We ran DFT (PBEsol) on Cs2NaCoF6 [Fm-3m, #225] (remark: doubtful) and found that its volume is 16.1 Å³/atom.

When Ba3TaRu2O9 [P4/mmm, #123] is calculated with DFT (PBE) (remark: not the ground state), the volume is 13.6 Å³/atom.

We ran PBEsol+U on ordered Hf0.5Ti0.5O2 [I4_1/a, #88] and found that its volume is 10.5 Å³/atom.

When HfZr2NbO8 [P-4m2] is calculated with MACE-MPA-0 (machine-learned potential), the volume is 11.4 Å³/atom.

We ran DFT (PBEsol) on YInAl2As4 [P4/mmm, #123] and found that its volume is 21.1 Å³/atom.

We ran DFT (LDA) on TeI2 [P42/mnm] and found that its volume is 43.6 Å³/atom.

We ran DFT (r2SCAN) on TaNbO5 [Pmn2_1, #31] (+1.5% axial strain in the [001] direction) and found that its volume is 14.0 Å³/atom.

We ran PBE+D3(BJ) on TaMoAs2I2 [Cm, #8] (-2% axial strain in the [010] direction) and found that its volume is 22.1 Å³/atom.

We ran DFT (PBEsol) on TlAg2PS4 [I-42m, #121] and found that its volume is 21.8 Å³/atom.

When Zr2CN [Pnnm, #58] is calculated with DFT (r2SCAN), the volume is 12.6 Å³/atom.

When Ti2HfO5 [Cm, #8] (+2.4% isotropic strain within the (001) plane) is calculated with DFT (r2SCAN), the volume is 12.1 Å³/atom.

We ran DFT (PBEsol) on Mg6LuSc [P-6m2, #187] and found that its volume is 23.0 Å³/atom.

We ran Vashishta (force field) on InP (-0.75% axial strain in the [110] direction) and found that its volume is 25.2 Å³/atom. Experimentally, unstrained InP (F-43m) has a volume of 25.27 Å³/atom (diffraction).

We ran DFT (PBE) on Ti7NbC4 [R3m, #160] and found that its volume is 13.5 Å³/atom.

We ran RPBE on Ru4PbSi3 [R3, #146] and found that its volume is 15.2 Å³/atom.

We ran MEAM (force field) on L12 FePd3 [Pm-3m, #221] (+2.4% isotropic strain within the (110) plane) and found that its volume is 14.6 Å³/atom.

When Sn2BiNbO6 [Amm2] is calculated with DFT (r2SCAN), the volume is 16.6 Å³/atom.

We ran DFT (PBEsol) on rutile SnO2 [P4_2/mnm, #136] (+1.6% isotropic strain within the (001) plane) and found that its volume is 12.5 Å³/atom. When unstrained SnO2 (P42/mnm) is measured, the volume is 11.91 Å³/atom (diffraction).

When MoCoIr [Imma, #74] is calculated with DFT (PBEsol), the volume is 13.4 Å³/atom.

We ran MACE-MPA-0 (machine-learned potential) on HfTi3Si4 [Pmmm] (-0.75% uniaxial strain along [001]) and found that its volume is 15.2 Å³/atom.

We ran PBE+U on K2MgMnF6 [P4/mmm] and found that its volume is 14.4 Å³/atom.

When CoPt2Ni2Si4 [P3m1, #156] (+1% axial strain in the [0001] direction) is calculated with DFT (LDA), the volume is 13.5 Å³/atom.

We ran PET-OMat-S (machine-learned potential) on Mo3TlTe3 [P6_3/m, #176] (-1.5% axial strain in the [11-20] direction) and found that its volume is 26.9 Å³/atom. In the lab, unstrained Mo3TlTe3 (P63/m) shows a volume of 25.20 Å³/atom (diffraction).

When ReTaAs3 [Cm, #8] (+1% isotropic strain within the (100) plane) is calculated with DFT (PBEsol), the volume is 17.6 Å³/atom.